HfSnS2Te2 (No. 156), substitutional chlorine on the tellurium site (site 4 of 4), 1 out of 12 by r²SCAN+D3(BJ)+SOC (remark: doubtful: it includes the strain energy of another functional's geometry) -> substitution energy E_sub -1.25 eV
ZrIrCo4 (No. 216), neutral cobalt-on-iridium antisite defect, 24 atoms per supercell by r2SCAN meta-GGA -> average displacement of first-nearest-neighbor atoms away from the defect site -0.006 Å, largest displacement magnitude among host-lattice atoms 0.010 Å
SnSeS (No. 7) by r²SCAN+D3(BJ) -> calculated energy gap 1.78 eV [measured: SnSeS (alloy, P-3m1): band gap 1.59 eV (nanostructure, diffuse reflectance)]
Ca3Pd2In3Ge (No. 189) by HSE12s (remark: doubtful) -> density of states within about 0.2 eV of the Fermi energy 0.319 states/eV per atom
Ru2Co3NiAl6 (No. 47), neutral aluminum monovacancy (next to 6 Al, 4 Co, 2 Ni and 2 Ru), 24-site supercell, all Δμ = 0 relative to the elemental phases by DFT (PBEsol) -> formation energy E_f 3.78 eV
IrRhIn2 (Fm-3m), Au substituting for Ir, 1 in 8 by HSE06 hybrid DFT -> density of states within about 0.4 eV of the Fermi energy 0.439 states/eV per atom
Sc4Zr5 (I4/mmm), (110) surface, 6.7 Å film by r2SCAN meta-GGA -> average distance from each atom to its closest neighbor 3.047 Å, extent of the slab's atomic coordinates along the surface normal 4.364 Å, min. internuclear distance 2.990 Å
AgInSn3 (001) surface (No. 12), thickness t = 11.6 Å by r2SCAN meta-GGA -> average distance from each atom to its closest neighbor 2.802 Å, extent of the slab's atomic coordinates along the surface normal 9.195 Å, min. internuclear distance 2.729 Å
RhPd2Cu9 (P4/mmm) by r2SCAN meta-GGA -> density of states within about 0.4 eV of the Fermi energy 0.549 states/eV per atom
Mg2SiO4 (P-3m1), Na substituting for Mg (site 1 of 2), 1 in 12 by GAM -> cell spin magnetic moment 0.999 Bohr magnetons, largest local spin magnetic moment μ_spin 0.061 Bohr magnetons
cadmium dichloride (CdCl2) (No. 166), two-dimensional crystal, 5 ML by PBEsol+D3(BJ) -> ionization potential (IP) 8.02 eV
Sr4Hf3TiO12 (P-1), neutral O vacancy (site 1 of 6), 40-atom cell, from the pure elements by MACE-MPA-0 (machine-learned potential) -> formation energy E_f 6.23 eV
BaRhO6I (11-20) surface (No. 149), thickness t = 7.9 Å by HSE06 hybrid DFT -> E_vac − E_CBM 4.13 eV
Fe3AlGe, thin film exposing the (10-11) face, ca. 8 Å thick, in the ordered crystal's own setting by r2SCAN meta-GGA -> magnetization M 1.39 μB per atom
C-type lanthanum sesquioxide, substitutional lead on the lanthanum site (site 1 of 2), 1 out of 16 by DD-r²SCANH -> calculated largest Eg near the Fermi energy 2.698 eV, calculated E_gap (HOMO-LUMO) 1.881 eV, cell spin magnetic moment 1 Bohr magnetons, largest local spin magnetic moment μ_spin 0.256 Bohr magnetons [measured: La2O3 (C-form, Ia-3): optical gap 5.6 eV (film, onset of strong absorption, UV absorption edge)]
ordered Sr0.75Ca0.25Al2 (No. 8) by MS-B86bl -> density of states within about 0.4 eV of the Fermi energy 0.478 states/eV per atom
TiNb (110) surface (No. 123), thickness t = 14.5 Å by HSE12 -> calculated energy gap 0.00 eV
ordered Mg0.5Cd0.5SnF6 (No. 139) by PET-MAD-S 1.6+D3(BJ) (machine-learned potential) -> E_f -2.66 eV atom⁻¹
CdGeBr4 (No. 12) by HSE12s -> calculated energy gap 3.36 eV
ordered CdSe0.75Te0.25 (No. 156), neutral cadmium self-interstitial, 48 atoms per supercell by r2SCAN meta-GGA -> largest displacement magnitude among host-lattice atoms 0.171 Å
YInSe3 (010) surface (No. 11), thickness t = 14.5 Å by HSE06 hybrid DFT (remark: doubtful: the cells may differ in a second way, such as a distortion that only some of them made, so their differences needn't come from the stated change) -> calculated energy gap 2.58 eV
Cs2CaCd2O4 (No. 12), substitutional nitrogen on the oxygen site (6-fold site), 1 out of 12 by DFT (PBEsol) -> substitution energy E_sub 4.85 eV
Co5NiAg2 (Cm), neutral Co vacancy (site 1 of 5), 24-atom cell by DFT (PBEsol) -> density of states within about 0.4 eV of the Fermi energy 1.068 states/eV per atom, spin polarization around the Fermi energy -68.22 %, cell spin magnetic moment 25.13 Bohr magnetons, largest local spin magnetic moment μ_spin 1.748 Bohr magnetons
Ti2W7 (No. 164), substitutional tantalum on the tungsten site (next to 4 Ti and 10 W), 1 out of 28 by r²SCAN+SOC (remark: doubtful: it includes the strain energy of another functional's geometry) -> substitution energy E_sub 0.11 eV